{"compound": "MoAu4", "space_group": "C2/m", "method": "PBEsol", "formation energy [eV per atom]": 0.24}
{"compound": "As4 Ca1 In2 Sr2", "space_group": "C2/m", "method": "vdW-DF", "calculated smallest direct gap [eV]": 0.393}
{"compound": "CH5NO2", "space_group": "Pc", "method": "HSE06+D3", "remark": "doubtful: two programs disagree under rVV10", "lattice constant a [Å]": 3.733, "experiment": "a = 3.775, b = 4.674, c = 9.095 Å (single crystal, 200 K, single-crystal X-ray diffraction, on the paper's own axes)"}
{"compound": "Ni5GaP", "space_group": "P4/mmm", "method": "v2-sregTM", "density of states within about 0.2 eV of the Fermi level [states/eV per atom]": 0.180}
{"compound": "Mo1 O4 P1", "space_group": "Cmcm", "system": "pressurized to 15 GPa", "method": "PBEsol", "remark": "not the ground state", "shear modulus (Hill average) [GPa]": 66.40, "Young's modulus (Hill average) [GPa]": 174.2, "largest spin moment on one atom [μB]": 2.495, "Poisson's ratio (Hill average)": 0.312, "longitudinal speed of sound in a polycrystal [km/s]": 6.853, "transverse speed of sound in a polycrystal [km/s]": 3.583}
{"compound": "Re2AlGaSi2", "space_group": "P21/m", "method": "PBEsol", "energy relative to the P4mm order [meV/atom]": 4.581}
{"compound": "Co2 Mo1 Rh3", "space_group": "P-6m2", "method": "PET-OMat-S (machine-learned potential)", "formation energy [eV per atom]": 0.00}
{"compound": "Ca2 Ir1 Pd1 Zn1", "space_group": "Imm2", "method": "optPBE-vdW", "density of states within about 0.2 eV of the Fermi level [states/eV per atom]": 0.361}
{"compound": "Li7 Pt2", "space_group": "P-31m", "method": "MS2", "density of states within about 0.2 eV of the Fermi level [states/eV per atom]": 0.462}
{"compound": "Hg2CuTi-type Mn2CuSi", "method": "OFR2", "calculated band gap [eV]": 0.00}
{"compound": "Ba2 Bi1 Hf1 O6", "space_group": "P-1", "method": "SevenNet-0 (machine-learned potential)", "remark": "doubtful", "formation energy [eV per atom]": -2.60}
{"compound": "Cd1 Mg4 S6 Zn1", "space_group": "P2/m", "system": "pressurized to 2 GPa", "method": "PBEsol", "hole mass (harmonic mean over directions) [m_e]": 0.724}
{"compound": "FeCdIn5", "space_group": "Ama2", "method": "LDA", "density of states within about 0.4 eV of the Fermi level [states/eV per atom]": 0.653, "spin polarisation near the Fermi level [%]": -32.89, "largest spin moment on one atom [μB]": 2.260}
{"compound": "WNi3", "space_group": "Pmmn", "method": "HSE06", "bulk modulus [GPa]": 273}
{"compound": "C1 F6 Ga4 O1", "space_group": "R3m", "system": "pressurized to 1 GPa", "method": "vdW-DF3-opt2", "volume [Å³ per atom]": 16.6}
{"compound": "Hg2 Pb1 Se2 Te1", "space_group": "P3m1", "method": "r²SCAN", "density of states within about 0.2 eV of the Fermi level [states/eV per atom]": 0.214}